Computed values

[PET-OMAD-S (machine-learned potential)] GaAlAsSb (R3m) (remark: without LO-TO splitting): highest Γ-point phonon frequency = 350 cm⁻¹
[PBE+D3(BJ)] SrPbPI (Pmm2) (remark: without LO-TO splitting): highest Γ-point phonon frequency = 276 cm⁻¹
[Tersoff (force field)] Si3Ge5 (Pmm2), -0.75% biaxial strain in the (100) plane (remark: without LO-TO splitting): highest Γ-point phonon frequency = 507 cm⁻¹
[PBE+D3(BJ)] beta-GaS, +0.75% uniaxial strain along [1-100] (remark: without LO-TO splitting): highest Γ-point phonon frequency = 358 cm⁻¹ [experimental value: unstrained GaS (β, P63/mmc): highest zone-centre phonon 359.9 cm⁻¹ (298 K, A1g mode, Raman)]
[DFT (r2SCAN)] orthorhombic Na2CrO4 (Cmcm) (remark: doubtful; without LO-TO splitting): highest Γ-point phonon frequency = 981 cm⁻¹
[SevenNet-l3i5 (machine-learned potential)] cubic CsPbBr3 (Pm-3m), -2.4% uniaxial strain along [111], other dimensions held (remark: without LO-TO splitting): highest Γ-point phonon frequency = 87 cm⁻¹
[GFN1-xTB (tight binding)] BiTe (Fm-3m) (remark: without LO-TO splitting): highest Γ-point phonon frequency = 159 cm⁻¹ [experimental value: BiTe (P-3m1): highest zone-centre phonon 128 cm⁻¹ (film, Raman at room temperature)]
[DFT (PBEsol)] Cd2SSe (P3m1) (remark: without LO-TO splitting): highest Γ-point phonon frequency = 289 cm⁻¹